{"compound": "R-niobium pentoxide", "method": "N12", "remark": "doubtful: it includes the strain energy of another functional's geometry", "heat of formation [eV atom⁻¹]": -2.66, "observed": "Nb2O5 (phase not stated): formation enthalpy = -455.2 kcal/mol (298 K, combustion calorimetry)"}
{"compound": "tetragonal BaIrPdIn2", "space_group": "P4/nmm", "method": "r2SCAN+SOC", "remark": "doubtful: it includes the strain energy of another functional's geometry", "heat of formation [eV atom⁻¹]": -0.50}
{"compound": "orthorhombic lithium tantalate", "space_group": "Cmcm", "method": "PBEsol", "heat of formation [eV atom⁻¹]": -2.60, "observed": "LiTaO3 (rhombohedral, R3c): formation enthalpy = -2.935 eV/atom (powder, 298 K, oxide melt solution calorimetry with thermochemical cycle)"}
{"compound": "orthorhombic Pb2SnSSe2", "space_group": "Imm2", "method": "r2SCAN", "heat of formation [eV atom⁻¹]": -0.58}
{"compound": "tetragonal CaRh2GeP", "space_group": "I4mm", "method": "r2SCAN", "heat of formation [eV atom⁻¹]": -0.99}
{"compound": "InAl4P3As2", "space_group": "Imm2", "method": "LDA", "remark": "doubtful: it includes the strain energy of another functional's geometry", "heat of formation [eV atom⁻¹]": -0.48}
{"compound": "tetragonal Mg7ScRh2Ag6", "space_group": "I4mm", "method": "PET-MAD-S 1.6 (machine-learned potential)", "heat of formation [eV atom⁻¹]": -0.37}
{"compound": "rhombohedral AgCrTe2", "space_group": "R-3m", "method": "HSE06", "remark": "doubtful: it includes the strain energy of another functional's geometry", "heat of formation [eV atom⁻¹]": -0.36}
{"compound": "trigonal HfSn2S6", "space_group": "P-31m", "system": "2D slab, 1L", "method": "rVV10", "heat of formation [eV atom⁻¹]": -0.75}
{"compound": "monoclinic In2F3", "space_group": "C2/m", "method": "PBEsol", "heat of formation [eV atom⁻¹]": -1.99}
{"compound": "orthorhombic Y2Cu2Ga", "space_group": "Immm", "method": "PBEsol", "heat of formation [eV atom⁻¹]": -0.41}
{"compound": "monoclinic In8Si3GeO4", "space_group": "C2", "method": "SevenNet-l3i5 (machine-learned potential)", "heat of formation [eV atom⁻¹]": -0.39}
{"compound": "trigonal LaEu2Al6Ge6", "space_group": "P-31m", "method": "PET-OMat-S (machine-learned potential)", "heat of formation [eV atom⁻¹]": -0.46}
{"compound": "EuH2", "space_group": "Pnma", "method": "HSE06", "remark": "doubtful: it includes the strain energy of another functional's geometry", "heat of formation [eV atom⁻¹]": -0.61}
{"compound": "monoclinic Pd6AuSb2", "space_group": "C2/m", "method": "rev-vdW-DF2", "remark": "doubtful: it includes the strain energy of another functional's geometry", "heat of formation [eV atom⁻¹]": -0.18}
{"compound": "Hf3ZnO", "space_group": "Cmcm", "method": "MACE-MPA-0 (machine-learned potential)", "heat of formation [eV atom⁻¹]": -1.18}